Q: What does HSE06+D3 give for tetragonal CuGa$_3$As$_2$Te$_2$ [P-4m2]?
A: The calculated E$_g$^dir is 1.08 eV, the calculated SOC-corrected band gap is 0.91 eV, the ρ is 5.84 g/cm³ and the energy relative to competing phases is 16 meV/atom.

Task: estimate the r2SCAN result for hexagonal CeMgCu$_2$ [P6$_3$/mmc].
Answer: ΔE$_f$ -0.11 eV atom⁻¹

Task: estimate the r2SCAN result for a neutral missing Ga atom in orthorhombic SrAu$_2$Ga [Pnma] (Ga-rich conditions).
Answer: ΔE$_f$ 1.28 eV

Task: estimate the r2SCAN result for cubic Ga$_8$BiAs$_7$ [F-43m].
Answer: r2SCAN high-frequency relative permittivity 14.00

Task: estimate the r2SCAN result for L10 NiCu.
Answer: magnetic moment per atom 0.18 μ_B/atom

Q: What does r2SCAN give for tetragonal Mo2B [I4/mcm]?
A: The bulk modulus is 305 GPa.
Experimentally, Mo2B (I4/mcm) has a bulk modulus of 310 GPa (powder, XRD in a diamond anvil cell to 40 GPa).

Task: estimate the r2SCAN result for NbRhSi [Pnma].
Answer: ρ 8.47 g/cm³, energy relative to competing phases -150 meV/atom, cohesive energy E$_c$ 6.45 eV atom⁻¹ and electronic density of states at the Fermi level N(E$_F$) 0.19 per eV per atom

Q: What does HSE06 with spin-orbit coupling where it matters, over all directions give for orthorhombic Dy$_2$ScNbO$_7$ [Imma] (remark: without spin-orbit coupling)?
A: The m$_e$* is 1.04 m_0.

Task: estimate the r2SCAN+rVV10 result for tetragonal Ba$_3$V$_2$O$_7$ [I4/mmm].
Answer: shear modulus 65 GPa and modulus of elasticity in tension 169 GPa

Task: estimate the r2SCAN result for an isolated Sc impurity in cubic V$_8$C$_7$ [P4$_3$32].
Answer: Sc solution enthalpy -0.94 eV, Sc solution enthalpy at saturation 0.45 eV and Sc solute misfit volume ΔV 5.8 Å3

Q: What does r2SCAN give for a (100)-oriented surface of tetragonal CaLa$_2$Sb$_2$ [P4/mbm] (remark: on (100), with the saddle 0.82 eV below the gas)?
A: The r²SCAN barrier height E$_b$ for dissociative chemisorption of gaseous H$_2$O is 0.00 eV.

Q: What does RPBE give for a (001)-oriented surface of orthorhombic La$_2$MoN$_3$ [Immm]?
A: The RPBE adsorption energy of H is -0.19 eV, the RPBE adsorption energy of Cl is -1.96 eV and the ΔE_H* − ΔE_Cl* (RPBE) is 1.77 eV.